DFT results

DFT-r2SCAN run on PbSi2CGe2 (P3m1), (11-20) in-plane biaxial strain of +3%, no out-of-plane cell relaxation finished: mean nearest-neighbour (NN) spacing = 2.236 angstrom, shortest C–neighbor distance in the first coordination shell = 1.888 angstrom, distance from C to its farthest first-shell neighbor = 1.888 angstrom
rVV10 run on zirconium titanium molybdenum sulfide (ZrTiMo2S8) (Cm) finished: B_0 = 51 GPa
DFT-r2SCAN run on Cs2KMoBrF5 (I4mm) finished: ΔH_f = -2.69 eV/atom
PET-OMAD-S (machine-learned potential) run on KInS3 (Cmc21) finished: volume = 24.8 A^3/atom
DFT-HSE06 run on VGeBi (I4mm) finished: B_0 = 82 GPa
DFT-HSE06 run on La2PtAuZn4 intermetallic (Amm2) finished: volume = 20.6 A^3/atom
DFT-HSE06 run on In2AgSn2 intermetallic (P3m1) (remark: doubtful: it includes the strain energy of another functional's geometry) finished: ΔH_f = 0.10 eV/atom
r²SCAN+D3(BJ) run on In3GaSe2S2 (Cm), at 1.5 GPa finished: length of lattice vector a = 11.34 angstrom, unit cell dimension b = 3.903 angstrom, c-axis lattice parameter = 8.992 angstrom, crystal density = 5.681 g cm⁻³, mean nearest-neighbour (NN) spacing = 2.518 angstrom, shortest Se–neighbor distance in the first coordination shell = 2.463 angstrom
LAK run on HgBe4Se4Te (Imm2) finished: directionally averaged hole effective mass (harmonic mean) = 0.427 m₀
DFT-PBEsol run on rubidium cesium oxide (RbCsO) (F-43m) finished: lowest zone-centre optic mode frequency (negative when imaginary) = 100.1 1/cm, ε_∞ (isotropic average) = 4.056, optical absorption threshold at 10 per micron = 2.741 eV, reflectivity at 589 nm = 17.08 %, RI at 589 nm = 2.409, k (589 nm) = 0.006
DFT-HSE06 run on mercury zinc sulfide (HgZn2S3) (P6_3mc) finished: m_e* = 0.16 m₀
AM05 run on SrMn2Sb2 (P-3m1), +2% biaxial strain in the (0001) plane, other dimensions held (remark: not the ground state) finished: net magnetization = 1.50 μ_B/atom
WC run on MgTiRhTl intermetallic (F-43m) finished: volume = 16.8 A^3/atom
r²SCAN+D3(BJ) run on LiGaSSe (Cm) finished: m_e* = 0.48 m₀
DFT-r2SCAN run on silver aluminum tin sulfide (AgAlSnS4) (I-4) finished: orientationally averaged refractive index in the long-wavelength limit = 2.372, birefringence (n_e − n_o) = -0.039
PET-MAD-S 1.6 (machine-learned potential) run on Ag4Cu (Immm) (remark: without LO-TO splitting) finished: highest-frequency Γ mode without LO–TO splitting = 161 1/cm
r²SCAN+SOC run on hafnium titanium aluminum carbide (Hf2TiAlC4) (Pmmm) finished: DOS within ~0.2 eV of E_F = 0.318 states/eV per atom
DFT-r2SCAN run on Ag2ZnSiSSe3 (Cm), (100) in-plane biaxial strain of -0.8% (remark: without LO-TO splitting) finished: highest-frequency Γ mode without LO–TO splitting = 472 1/cm
TM run on Hg2SnGeAs4 (I-42m) finished: ΔH_f = 0.10 eV/atom
sX-LDA run on ScNb3Zr2 (P-62m) finished: DOS within ~0.2 eV of E_F = 1.015 states/eV per atom
DFT-PBEsol run on Si3CGe2 (I-4m2), [110] axis strained by -3.6%, remaining dimensions unchanged finished: lowest zone-centre optic mode frequency (negative when imaginary) = 73.03 1/cm
DFT-PBEsol run on LaCuGe2Si (I4mm) finished: resistivity ρ at 300 K = 17.1 uOhm cm
DFT-PBEsol run on InGa4PAs4 (R3m) (remark: doubtful: the gap is so narrow that the bands may be crossed or inverted) finished: calculated energy band gap = 0.06 eV
DFT-r2SCAN run on ordered Mg0.5Cd0.5S (P3m1), under uniaxial strain of -3% in the [1-100] direction (remark: without LO-TO splitting) finished: highest-frequency Γ mode without LO–TO splitting = 338 1/cm
MACE-MPA-0 (machine-learned potential) run on Ta4N2PAs (P-6m2) finished: volume = 13.4 A^3/atom
WC run on Ca2HgO3 (R-3m) finished: volume = 15.6 A^3/atom
DFT-HSE06 run on K2SnH6 (Fm-3m) finished: m_e* = 0.39 m₀
rVV10 run on SnMoS3Te (P3m1), at a pressure of 4 GPa (remark: without LO-TO splitting) finished: highest-frequency Γ mode without LO–TO splitting = 407 1/cm
DFT-r2SCAN run on ordered InP0.5As0.5 (P3m1), (0001) in-plane biaxial strain of +2.4% finished: volume = 28.1 A^3/atom
TASK run on In2Ga2STe3 (P3m1), (0001) in-plane biaxial strain of +1.5% finished: calculated energy band gap = 1.03 eV
DFT-PBEsol run on KRb3I4Br2Cl2 (P1) finished: VRH shear modulus G = 3.92 GPa, VRH Young's modulus = 10.41 GPa, highest Gamma-point phonon wavenumber of the calculated cell = 186.9 1/cm, Rb2I2BrCl–K2I2BrCl mixing energy (Cm endmembers as reference) = 4.171 meV/atom, ν_VRH = 0.329, longitudinal sound velocity v_l (polycrystalline) = 2.107 km/s
DFT-HSE06 run on Zn2GeO4 (Cmmm) finished: volume = 10.5 A^3/atom; vs measured: Zn2GeO4 (R-3): volume 13.41 Å³/atom (diffraction)